trigonal TiSiC2 [P3m1] by DFT (PBE) (remark: without LO-TO splitting) → top zone-centre optical mode 807 cm-1
orthorhombic HfZrTi2O8 [Cmm2], -1% uniaxial strain parallel to [100] by r2SCAN meta-GGA → lattice parameter along the a axis 6.607 angstrom, b-axis length 6.682 angstrom, c-axis lattice parameter 6.225 angstrom, ρ 5.963 g/cm3, average distance from each atom to its closest neighbor 1.974 angstrom, minimum distance from Zr to its nearest neighbors 2.077 angstrom
trigonal Ag2CuSn [P3m1] by DFT (PBE) → volume per atom 18.7 Å³ per atom
trigonal Al8Te4Se3S [P3m1] by PBE+D3(BJ) → CBM effective mass 0.55 mₑ
trigonal AuGaS2 [P-3m1] by PET-OMat-S (machine-learned potential) (remark: without LO-TO splitting) → top zone-centre optical mode 228 cm-1
orthorhombic lead scandium niobate (Pb2ScNbO6) [Pmm2] by DFT (PBEsol) → calculated Eg^dir 2.333 eV; vs experimental value: Pb2ScNbO6 (alloy, Pm-3m): band gap 3.2 eV (optical absorption edge)
nickeline (nickel arsenide) [P63/mmc], P = 10 GPa by DFT (PBE) → DOS near EF (about ±0.2 eV) 0.531 states/eV per atom, mean Fermi velocity ⟨vF⟩ 5.652 10⁵ m/s, Drude ħω_p (rms average over x, y and z) 6.629 eV, basal-plane Drude plasma energy ħω_p 6.591 eV, unscreened plasma frequency along c 6.704 eV, directionally averaged resistivity–mean free path product 8.284 10⁻¹⁶ Ω m²
cubic GaTiO3 [Pm-3m] by r2SCAN meta-GGA → heat of formation -2.04 eV/atom
tetragonal HfZrSi2O8 [I-4m2] by WC → volume per atom 10.8 Å³ per atom
Na2Zn3Te4 [P-43m] by DFT-LDA → heat of formation -0.40 eV/atom
orthorhombic TaRuO4 [Pmmm] by r2SCAN meta-GGA → volume per atom 11.2 Å³ per atom
monoclinic MnFePt [Cm] by PET-OMat-S (machine-learned potential) (remark: doubtful) → heat of formation -0.02 eV/atom
orthorhombic Zr2HfTaGe4 [Pmmm], (010) in-plane biaxial strain of -1% by PET-OMAD-S (machine-learned potential) → volume per atom 17.7 Å³ per atom
hexagonal HfOsSi [P-62m] by DFT (PBEsol) → volume per atom 15.4 Å³ per atom
rhombohedral Ni3Ag3Al2 [R3m], P = 20 GPa by r2SCAN meta-GGA → DOS near EF (about ±0.2 eV) 0.448 states/eV per atom
trigonal Sb8Se3Te [P3m1], (0001) in-plane biaxial strain of -1.2% by r2SCAN meta-GGA → volume per atom 29.7 Å³ per atom
beta-GaAlO3 [C2/m], +2.4% biaxial strain in the (010) plane by DFT (PBE) → CBM effective mass 0.30 mₑ
MnBiSbTe4, two-dimensional structure by PBE+U → magnetization M 0.71 Bohr magnetons per atom
orthorhombic Pt4GeSi3 [Pmc21], +2% axial strain along [010] at fixed cross-section by r2SCAN meta-GGA → calculated electronic band gap 0.00 eV
monoclinic Ni3Cd3S4 [Pm] by DFT (PBE) (remark: doubtful) → DOS near EF (about ±0.2 eV) 0.285 states/eV per atom
molybdenum disulfide (MoS2), two-dimensional structure, biaxial strain ε∥ = -1.6% by DFT (PBE) (remark: without LO-TO splitting) → top zone-centre optical mode 469 cm-1
rhombohedral Cd2SSe [R-3m] by PET-OMAD-S (machine-learned potential) → volume per atom 21.0 Å³ per atom
zinc-blende gallium antimonide [F-43m] by r2SCAN meta-GGA → relative energy vs. the wurtzite polymorph -12.38 meV atom⁻¹
L10 NiPt, FM ordering by DFT (PBE) → magnetization M 0.46 Bohr magnetons per atom; vs experimental value: NiPt (disordered, Fm-3m): saturation moment per atom 0.25 μB (disordered, vibrating sample magnetometer)
Pb4S2TeSe [Pm] by r²SCAN+rVV10 → heat of formation -0.61 eV/atom
antifluorite potassium hexachlororhenate [Fm-3m] by r2SCAN meta-GGA (remark: not the ground state) → B0 18 GPa; vs experimental value: bulk modulus 16.1 GPa
trigonal Al2Pb [P-3m1] by EAM (force field) → B0 59 GPa
trigonal Mg2STe [P3m1], (0001) in-plane biaxial strain of +1% by RPBE → calculated electronic band gap 1.73 eV
tetragonal digallium pentatelluride (Ga2Te5) [I4/m] by DFT (PBE) → volume per atom 33.5 Å³ per atom
hexagonal CaAl2 [P6/mmm], P6/mmm symmetry prior to optimization by DFT (PBE) → heat of formation -0.26 eV/atom; vs experimental value: CaAl2 (Fd-3m): formation enthalpy -100 kJ/mol
rock-salt nickel oxide by LDA (VWN) (remark: not the ground state; doubtful) → DOS near EF (about ±0.2 eV) 0.990 states/eV per atom, mean Fermi velocity ⟨vF⟩ 4.025 10⁵ m/s, largest atomic spin magnetic moment 0.000 Bohr magnetons; vs experimental value: ordered moment 2 μB (for Ni, bulk)
cubic indium (In) [I-43d], (001) in-plane biaxial strain of -2% by WC (remark: doubtful: the k-mesh, or the interpolation on it, may be too coarse) → DOS near EF (about ±0.2 eV) 0.510 states/eV per atom